Crystal & Space group & Case & Method & Remark & Result & observed \\
\hline
Ba$_2$TaSnO$_6$ & P4/mmm & - & MACE-MPA-0 (machine-learned potential) & - & volume 15.0 Å³ per atom & - \\
WMoS$_2$Se$_2$ & Pm & - & PET-OMAD-S+D3(BJ) (machine-learned potential) & without LO-TO splitting & top optical phonon 439 cm⁻¹ & - \\
Ge$_3$Si$_3$N$_8$ & P31c & +1% (0001) biaxial strain & r2SCAN & - & hole mass (harmonic mean over directions) 1.349 m_e; energy relative to the unstrained cell 2.880 meV/atom; mean in-plane stress, positive in tension 4.373 GPa & - \\
GeF$_4$ & I4/mmm & - & LDA & doubtful: it relaxed to a cell whose proportions differ from the given one's by over 8% & volume 10.8 Å³ per atom & GeF4 (I-43m): volume 16.50 Å³/atom (diffraction) \\
MnVNP & Cc & -0.8% (001) biaxial strain & LDA & doubtful: the average over energy may be far from the value at the Fermi level itself, and can even change the other way & density of states within about 0.4 eV of the Fermi level 0.749 states/eV per atom & - \\
In$_4$NP$_2$As & Amm2 & at 8 GPa & r2SCAN & - & density of states within about 0.2 eV of the Fermi level 0.081 states/eV per atom & - \\
Hf$_4$GaN$_3$ & P6$_3$/mmc & - & PBE & - & density of states within about 0.4 eV of the Fermi level 0.229 states/eV per atom & - \\
AgH$_2$N & I$\bar{4}$ & - & PBEsol+SOC & doubtful: the gap is so narrow that the bands may be crossed or inverted & calculated band gap 0.08 eV & - \\
Sn$_2$GeSiO$_8$ & C2 & - & HSE06@PBE & - & calculated band gap 4.42 eV & - \\
MoN & P6$_3$/mmc & - & PBE & without LO-TO splitting & top optical phonon 589 cm⁻¹ & - \\
Pb$_2$TiMnO$_6$ & P4/mmm & - & PET-OMat-S (machine-learned potential) & - & shear modulus (Hill average) 83.59 GPa; Young's modulus (Hill average) 212.1 GPa; elastic constant C11 237.8 GPa; elastic constant C12 107.5 GPa; elastic constant C13 104.9 GPa; elastic constant C33 266.3 GPa & - \\
B2 MnHg & - & - & revTPSS & - & net moment 0.00 μB per atom & - \\